Calculated properties

chromium(III) bromide (CrBr₃), 2D form; DFT (PBEsol); ionization potential 6.1 eV
(001) AgAl₅ surface (P2/m), d_slab = 20.8 Å; DFT (PBEsol) (remark: doubtful); density of states within about 0.2 eV of the Fermi level 0.362 states/eV per atom
orthorhombic tridymite (silicon dioxide) (C222₁), (110) surface, d_slab = 4.4 Å; PBE+D3(BJ) (remark: doubtful: it includes the strain energy of another functional's geometry); surface energy 0.6 J/m2 [experiment: SiO2 (amorphous): mean surface energy 0.26 J/m² (296 K, total surface energy, anhydrous, heat of solution)]
orthorhombic GeS (Pnma); HSE06 hybrid DFT; theoretical band gap 2.0 eV [experiment: band gap 1.7 eV (orthorhombic distorted rocksalt)]
Si₇C (P4̄3m), point defect B_Si (next to 1 C), on 1 of 28 sublattice sites; DFT (PBE) (remark: doubtful); density of states within about 0.4 eV of the Fermi level 0.152 states/eV per atom
Hf₄TiC₅ (R3̄m), point defect V_Ti⁰, 40-atom supercell, referenced to the pure elements; r2SCAN meta-GGA; formation energy 9.6 eV
(010) VCoSi surface (Pnma), d_slab = 5.3 Å; PET-OMat-S (machine-learned potential); surface energy 2.8 J/m2
(112̄0) NiAgIn₃ surface (P3m1), d_slab = 7.0 Å; DFT (PBE); work function 4.2 eV
Sn2S3Se, sheet; DFT (PBE); electron affinity 5.2 eV
Pb₄SnSe₅ (I4/mmm); PET-MAD-S 1.6 (machine-learned potential); elastic constant C44 12.81 GPa; Poisson's ratio (Hill average) 0.294; longitudinal speed of sound in a polycrystal 3.197 km/s; transverse speed of sound in a polycrystal 1.726 km/s; elastic Debye temperature 186.3 K
Al₃InAs₄ (P4̄3m); HSE06@PBE; theoretical band gap 2.1 eV
YSc₆AlN₈ (C2/m), point defect V_N⁰ (next to 1 Al, 4 Sc and 1 Y), supercell of 32 atoms; DFT (PBE); theoretical widest gap near the Fermi level 0.286 eV; theoretical gap between filled and empty levels 0.000 eV
(010) GeSi₂N₄ surface (P2₁/m), d_slab = 4.4 Å; DFT (PBEsol); mean distance to the nearest neighbour 1.709 Å; distance between the film's outermost nuclei 3.680 Å; shortest distance between two atoms 1.621 Å
WTiO4 (I-4m2), (100) surface, 5.8 Å film; r2SCAN meta-GGA; work function 4.1 eV
Al3GaSb2As2 (Cmm2); r2SCAN meta-GGA; theoretical band gap 0.8 eV
2H-WSSe, 2D form, thickness of 2 layers; r2SCAN meta-GGA (remark: doubtful); electron affinity 4.7 eV
(100) FeB-type titanium monosilicide surface, d_slab = 6.5 Å; DFT (PBEsol) (remark: doubtful: it includes the strain energy of another functional's geometry); surface energy 2.5 J/m2
(100) In₂GaAs₃ surface (I4̄m2), d_slab = 6.2 Å; DFT-LDA; surface energy 0.7 J/m2
Sn4Te5SSe2, sheet; PET-OMAD-S (machine-learned potential); energy of mixing from Sn2S3Se and Sn2Te3Se as such sheets 14.92 meV/atom
TaNb₅N₆ (R32), point defect Bi_Nb (site 1 of 3), with 5% bismuth; DFT (PBE); density of states within about 0.4 eV of the Fermi level 0.132 states/eV per atom
3R-gallium(II) selenide, point defect Ga_Se⁰ (site 1 of 2), Ga-rich limit, 28-atom supercell; PBE+D3(BJ); formation energy 2.0 eV
LaYB4C4 (P4/m), neutral La-on-Y antisite, 40-atom cell, from the pure elements; r2SCAN meta-GGA (remark: doubtful: it includes the strain energy of another functional's geometry); formation energy 0.2 eV
(110) zinc-blende gallium(III) nitride surface, d_slab = 8.0 Å; PBEsol+D3(BJ); electron affinity 4.4 eV [experiment: GaN (P63mc): electron affinity 4.1 eV]
Ag₂Mg₂CO (R3m), point defect P_C, ε_biaxial = -0.8%, strain plane (0001) in the ordered-cell basis, doping level 1/4; PET-OMAD-S (machine-learned potential); substitution energy -2.3 eV
Bi₂In₂As₃Br₃ (Cm); PET-OMAD-S+D3(BJ) (machine-learned potential); shear modulus (Hill average) 8.61 GPa; Young's modulus (Hill average) 23.91 GPa
(100) α-sodium azide surface, d_slab = 14.8 Å; DFT (PBEsol); ionization potential 5.6 eV
(112̄0) NiPt surface (R3̄m), d_slab = 9.4 Å; DFT (PBE) (remark: doubtful: it includes the strain energy of another functional's geometry); surface energy 2.2 J/m2
AgPdAl₂ (Fm3̄m), point defect V_Al⁰, 32-atom supercell, referenced to the pure elements; PET-MAD-S 1.6 (machine-learned potential); formation energy 0.4 eV
scandium aluminate (ScAlO₃) (C2/m); SevenNet-0 (machine-learned potential); volume 12 Å³/atom [experiment: ScAlO3 (Pnma): volume 9.30 Å³/atom (293 K, diffraction)]
Bi₃Se₄ (R3̄m), point defect Pb_Bi (site 1 of 2), on 1 of 12 sublattice sites; PBE+D3(BJ); substitution energy -0.8 eV
C15 ScIr₂, point defect Lu_Sc, on 1 of 8 sublattice sites; DFT (PBE); substitution energy -0.3 eV
lithium gallium sulfide (LiGaS₂) (Pmn2₁); MACE-MPA-0+D3(BJ) (machine-learned potential); formation energy -1.0 eV/atom